Lattice constant c: theory against experiment

Sm2Co7B3 (P6/mmm): calculated: PBE 12.69 Å | expt.: 12.77 Å (diffraction); 12.79 Å (298 K)
GdPdIn (P-62m): calculated: PBEsol 3.887 Å | expt.: 3.886 Å (Fe2P type)
ThCd2 (P6/mmm): calculated: r²SCAN 3.437 Å; PBEsol 3.363 Å | expt.: 3.514 Å (AlB2 type)
LaIrAsO (P4/nmm): calculated: r²SCAN 8.68 Å | expt.: 8.557 Å
high-temperature Na2Ti3Cl8: calculated: PBE 20.2 Å | expt.: 19.721 Å (diffraction)
K6ZnS4 (P63mc): calculated: PBEsol 7.545 Å; r²SCAN 7.634 Å | expt.: 7.623 Å (powder X-ray diffraction)
BaAlGeH (P3m1): calculated: PBEsol 5.092 Å | expt.: 5.212 Å (295 K, powder X-ray diffraction); 5.216 Å (300 K, diffraction); 5.213 Å (powder diffraction)
NpPd3 (P63/mmc): calculated: PBEsol 9.446 Å | expt.: 9.545 Å (polycrystal, 295 K, powder X-ray diffraction); 9.544 Å
ReAg2Cl6 (R-3): calculated: rev-vdW-DF2 16.74 Å | expt.: 16.731 Å (293 K, diffraction)
rutile-type TeO2: calculated: PBEsol 3.388 Å; PBE 3.421 Å | expt.: 3.778 Å (diffraction)
BaNi2P2O8 (R-3): calculated: r²SCAN 23.36 Å; PBE+U 23.64 Å; PBEsol 23.24 Å | expt.: 23.22 Å (4.2 K); 23.302 Å (173 K, diffraction)
K2PtI6 (P4/mnc): calculated: PBEsol 11.87 Å | expt.: 11.454 Å (diffraction)